| Compound | Symmetry | System | Theory | Remark | Volume [Å³ per atom] | experiment |
|---|---|---|---|---|---|---|
| Co2NiSi6 | P-3m1 | - | optB88-vdW | - | 13 | - |
| schreibersite (Fe3P) | - | uniaxial [001] strain of -0.5% | DFT-PBEsol | - | 11 | - |
| yttrium scandium aluminum nitride (YScAlN3) | Cm, no. 8 | uniaxial [010] strain of +3% | PET-OMAD-S (machine-learned potential) | - | 11 | - |
| MoSeTe | Imm2, no. 44 | Imm2 configuration, 55% heteroatomic pairs | rev-vdW-DF2 | - | 23 | - |
| Pt3PdGe2Si2 | Pm | -1.6% uniaxial strain along [100] | DFT-PBEsol | - | 15 | - |
| strontium gallium niobium oxide (Sr2GaNbO6) | P4/mmm, no. 123 | - | DFT (LDA) | - | 12 | - |
| m-HfO2 | - | - | MACE-MPA-0 (machine-learned potential) | - | 12 | volume 11.53 Å³/atom (diffraction) |
| Ge3Si | R3m | -1.5% biaxial strain in the (0001) plane | Tersoff (force field) | - | 21 | - |
| AgPd2Sn | F-43m | - | DFT-PBE | - | 17 | - |
| σ-Ta2Al | P42/mnm, no. 136 | - | DFT-PBEsol | - | 17 | - |
| chalcopyrite BeSiN2 | I-42d | -1.2% uniaxial strain along [001] | DFT-PBEsol | - | 8 | unstrained BeSiN2 (Pna21): volume 8.36 Å³/atom (diffraction) |
| NbWMo2 intermetallic | Pm, no. 6 | ε_biax = +2% in the (001) plane | DFT-PBEsol | - | 16 | - |
| strontium indium manganese oxide (SrInMnO4) | I4mm, no. 107 | - | DFT-r2SCAN | not the ground state | 12 | - |
| cubic CsSnBr3 | - | - | PET-OMat-S (machine-learned potential) | - | 41 | - |
| Nb3Mo3Co7 intermetallic | R3m, no. 160 | uniaxial [0001] strain of +1% | DFT (LDA) | - | 12 | - |
| titanium tungsten oxide (TiWO5) | Amm2, no. 38 | - | PBEsol+U | - | 13 | - |